Computed values

PET-OMAD-S (machine-learned potential) gives a (100) slab of CoNiB2 (cobalt nickel boride) in C2/m, No. 12 (7.2 Å thick layer) a surface energy of 2.40 J/m². SevenNet-l3i5 (machine-learned potential) predicts that Sb substituting for Ge (site 1 of 2) in SnZrGe2Si2N8 in Pm (1 in 6) has a substitution energy of 1.65 eV. LDA predicts that Sn substituting for Ge in CaPd2Ge2 in I4/mmm (1 in 10) (remark: doubtful: it includes the strain energy of another functional's geometry) has a substitution energy of 0.31 eV. PBE gives a neutral Si-on-Ge antisite (site 11 of 11) in Ge11Si in P1 (24-atom cell, Si-rich) a defect formation energy of 0.08 eV. PBEsol predicts that a Sn atom occupying a Ge lattice site (Sn_{Ge}) in Pt3GeSi in Cmcm, No. 63 (1/6 substitution) has a density of states within about 0.4 eV of the Fermi level of 0.316 states/eV per atom. In experiments on bulk Ge2SSe (alloy, Pnma), the band gap is 1.28 eV (optical absorption). optB86b-vdW gives an isolated sheet of Ge2SSe in Pmc21, No. 26 (2-layer stack) a computed band gap of 1.20 eV. PBE predicts that a (010) slab of GaAlSb2 (gallium aluminum antimonide) in Cm, No. 8 (8.4 Å thick layer) has a mean distance to the nearest neighbour of 2.744 Å, a distance between the film's outermost nuclei of 6.588 Å and a shortest distance between two atoms of 2.634 Å. revPBE predicts that the (11-20) surface of Ge3Si in P3m1 (8.0 Å film, hydrogen-capped) has a computed smallest direct gap of 1.783 eV. r2SCAN gives Ca4Mg3PbGe4 (calcium magnesium lead germanide) in P-43m, No. 215 a density of states within about 0.4 eV of the Fermi level of 0.268 states/eV per atom and an energy of mixing from CaMgGe and CaPbGe in the F-43m structure of 19.66 meV/atom. PBE gives Bi substituting for Ge in SiGe in Imm2 (under -1.2% of biaxial strain in the (110) plane, 1 in 16) a lattice constant a of 3.921 Å, a lattice constant b of 4.057 Å, a lattice constant c of 5.545 Å, a mean distance from the doped site to its 4 nearest neighbours of 2.662 Å and a change in volume per atom of 1.671 %. LDA gives a neutral Hf vacancy (next to 1 C and 5 N) in Hf4CN3 in Cmmm (32-atom cell) a density of states within about 0.4 eV of the Fermi level of 0.214 states/eV per atom. rev-vdW-DF2 gives an isolated sheet of Sn3PtSe8 (tin platinum selenide) in C2/m, No. 12 (1L nanosheet) an ionization potential of 5.94 eV. PBEsol gives a (110)-oriented indium nitride surface in F-43m, No. 216 (10.6 Å thick layer) an ionization potential of 5.25 eV. rSCAN gives a neutral H-site vacancy (V_{H}) in titanium monohydride in Fm-3m, No. 225 (supercell of 54 atoms) a density of states within about 0.4 eV of the Fermi level of 0.778 states/eV per atom. PBE predicts that InGaAl2N4 in Pm has a transverse speed of sound in a polycrystal of 4.297 km/s and an elastic Debye temperature of 618.9 K. PBEsol predicts that a (010)-oriented HfTiSiGe surface in Pm, No. 6 (12.9 Å thick layer) has a density of states within about 0.2 eV of the Fermi level of 0.443 states/eV per atom.